Simulation summary

GaYScN$_3$ (C2/c, monoclinic) by r²SCAN => hole mass (harmonic mean over directions) 0.343 m_e
TiNb$_4$CN$_4$ (R3m, rhombohedral) by GGA-PBEsol => density of states within about 0.2 eV of the Fermi level 0.443 states/eV per atom
NbNO (I4$_1$md, tetragonal) by GGA-PBE => calculated smallest direct gap 1.501 eV; vs lab value: NbNO (P21/c): optical gap 2.1 eV (at an unstated temperature, on a film)
Zn$_3$BeO$_4$ (Cm, monoclinic) by MACE-MPA-0 (machine-learned potential) => volume 11 Å³ per atom
MnZnF$_4$ (P4/mmm, tetragonal) by CHGNet 0.3.0 (machine-learned potential) => highest zone-centre vibration of the computed cell 445.6 cm⁻¹
WSe$_3$ (tungsten triselenide) (P4/mbm, tetragonal), +1.5% isotropic strain within the (001) plane by PBE+D3(BJ) => lattice constant a 11.98 Å, lattice constant c 3.829 Å, density 5.085 g/cm³, mean distance to the nearest neighbour 2.310 Å, shortest distance from Se to its first shell of neighbours 2.268 Å, longest distance from Se to its first shell of neighbours 2.437 Å
Al$_6$AsP$_2$Sb$_3$ (Cm, monoclinic) by PET-OMAD-S (machine-learned potential) => volume 25 Å³ per atom
YNbO$_4$ (yttrium niobate) (Cmmm, orthorhombic), at 5 gigapascals by r²SCAN => calculated smallest direct gap 2.897 eV; vs lab value: YNbO4 (monoclinic fergusonite, C2/c) at ambient pressure: band gap 4.55 eV (powder, UV-vis diffuse reflectance)